compound & space group & system & functional & remark & result & measured \\
\hline
Au₈SF₆ & No. 148 & - & HSE12s & - & calculated minimum vertical band gap 1.083 eV & - \\
Rh2Co & Cm & spins parallel & PBEsol & - & largest local magnetic moment (spin contribution) 1.853 μB; D(E) averaged from about 0.4 eV below to about 0.4 eV above EF 1.339 states/eV per atom; near-EF spin polarization -0.81 % & - \\
Rb₂Pb₂PAs & No. 156 & - & r²SCAN & - & formation energy per atom -0.44 eV/atom & - \\
InVO4 & Cmcm & - & PBEsol+DMFT & - & largest screened d-shell local moment in the paramagnetic phase 0.028 μB; maximum short-time (τ = 0) d-shell moment 1.476 μB & - \\
TaAu₃ & No. 59 & - & HISS & - & calculated energy gap 0.00 eV & - \\
wurtzite cadmium(II) telluride & No. 186 & applied [112̄0]–[11̄00] shear of +3.6% & DSH & - & calculated energy gap 1.61 eV & CdTe (P63mc): band gap = 1.47 eV (film, UV-Vis absorption) \\
NbCu₃ & No. 221 & - & r²SCAN & doubtful & cell volume per atom 13.9 Å3/atom & - \\
BaCdAsF & P4/nmm & - & PBEsol+D3(BJ) & - & cell volume per atom 21.8 Å3/atom & - \\